Computed values

S5SnSr4 (space group R-3m) by HSE06 hybrid DFT => lowest optical phonon at the zone centre (negative if imaginary) 14.93 cm⁻¹
BiMg2Na2Sb (space group P4mm) by RS-DDH => computed band gap 1.1 eV
Au2GaZr3 (space group P4/mmm) by GGA-PBEsol => volume 19 Å³/atom
Mg3Se2Te (space group Imm2) by HSE06 hybrid DFT => computed band gap 2.9 eV
Na2CuRhCl6 (space group R3) by PET-OMat-S+D3(BJ) (machine-learned potential) (remark: doubtful: it relaxed to a cell whose proportions differ from the given one's by over 8%; without LO-TO splitting) => highest zone-center phonon frequency 316 cm-1
Cu2GeO4 (space group Fddd), +2% equibiaxial strain in (110), other strain components zero by DFT-LDA => largest spin moment on one atom 0.000 μB; vs measured: Cu2GeO4 (I41/amd): ordered moment 0.89 μB (for Cu, roughly, at 2 K, by neutron diffraction, on a powder)
ordered GaSb0.5P0.5 (space group P-4m2) by HSE06 hybrid DFT (remark: doubtful: it includes the strain energy of another functional's geometry) => energy of mixing from GaP and GaSb in the F-43m structure 80.49 meV/atom
GaNbO4 (space group I-4), at the lattice parameters of GaVO4 by r2SCAN meta-GGA (remark: without LO-TO splitting) => highest zone-center phonon frequency 962 cm-1
NScV2 (space group Cmmm) by GGA-PBEsol => density of states within about 0.2 eV of the Fermi level 0.934 states/eV per atom, mean Fermi velocity 2.216 10⁵ m/s, shear modulus (Hill average) 56.44 GPa, Young's modulus (Hill average) 151.5 GPa, Drude plasma energy (mean over directions) 3.511 eV, resistivity times mean free path, ρλ (mean over directions) 11.49 10⁻¹⁶ Ω m²
Cl6CsGaPb (space group P312) by GGA-PBEsol => lowest optical phonon at the zone centre (negative if imaginary) -28.97 cm⁻¹, mean electronic relative permittivity 2.971, long-wavelength refractive index (mean over directions) 1.724, birefringence (extraordinary less ordinary index) -0.184
Al2Sn2Se3S (space group Fmm2) by GGA-PBEsol => longitudinal speed of sound in a polycrystal 3.663 km/s, transverse speed of sound in a polycrystal 1.931 km/s, elastic Debye temperature 220.4 K
Au2Fe2La3 (space group C2/m) by PET-OMat-S (machine-learned potential) => shear modulus (Hill average) 20.94 GPa, Young's modulus (Hill average) 56.80 GPa, highest zone-centre vibration of the computed cell 305.0 cm⁻¹, Poisson's ratio (Hill average) 0.356, longitudinal speed of sound in a polycrystal 3.213 km/s, transverse speed of sound in a polycrystal 1.518 km/s
Al2MgS4 (space group P-42m) by HSE12 => computed band gap 4.4 eV; vs measured: Al2MgS4 (Pnma): band gap 4.14 eV (single crystal, 300 K, optical energy gap)
BiF6Y (space group Fm-3m) by GGA-PBEsol => lowest optical phonon at the zone centre (negative if imaginary) 23.21 cm⁻¹, mean electronic relative permittivity 2.254, long-wavelength refractive index (mean over directions) 1.501, birefringence (extraordinary less ordinary index) 0.000
IrPdSc2 (space group P4/mmm) by MACE-MPA-0 (machine-learned potential) => formation energy -1.0 eV/atom
HfS4Se2Sn2 (space group Cm), biaxial ε∥ = -1.2%, (001) plane by r2SCAN+D3(BJ) => volume 24 Å³/atom